Within DFT-LDA, the (100) face of orthorhombic YCu2 (space group Imma) (film 6.4 angstroms in thickness) is found to have a WF of 4.0 eV.
A 2D sheet of trigonal vanadium diselenide (space group P-3m1) (1-layer) was studied in DFT-LDA, where its WF equals 5.3 eV. As measured, VSe2 (P-3m1) has a work function of 5 eV (film, 1 layer, 300 K, synchrotron photoemission).
The (001) face of orthorhombic manganese phosphide (space group Pnma) (film 8.8 angstroms in thickness) was studied in DFT-LDA, where its WF equals 5.0 eV.
Within GGA-PBEsol, the (100) face of tetragonal BaAl4 (space group I4/mmm) (film 18.1 angstroms in thickness) is found to have a WF of 3.5 eV.
The (100) face of orthorhombic Zr2SiGe (space group Pmn21) (film 7.6 angstroms in thickness) was studied in r2SCAN+D3(BJ), where its WF equals 3.5 eV.
Within GGA-PBE, a slab model of the (001) surface of nickel monosilicide (thickness ~9 Å, Ir replacing the outermost Ni atoms) is found to have a WF of 4.8 eV.
Within GGA-PBE, the (101) surface of YCo2B2 (space group I4/mmm) (6.6 Å film) is found to have a WF of 4.8 eV.
The (010) surface of TiIrO4 (space group Cmmm) (6.5 Å film) was studied in GGA-PBEsol, where its WF equals 6.0 eV.
Within GGA-PBEsol, the (10-11) surface of NiCu4 (space group R-3m) (4.3 Å film) is found to have a WF of 4.7 eV.
The (100) face of tetragonal RhAuPb4 (space group I422) (film 10.7 angstroms in thickness) was studied in GGA-PBEsol, where its WF equals 3.8 eV.
The (11-20) face of O3-sodium cobalt oxide (film 7.3 angstroms in thickness) was studied in PW91, where its WF equals 3.4 eV.
The (11-20) face of trigonal NiTeSe (space group P3m1) (film 7.5 angstroms in thickness) was studied in GGA-PBEsol, where its WF equals 4.8 eV.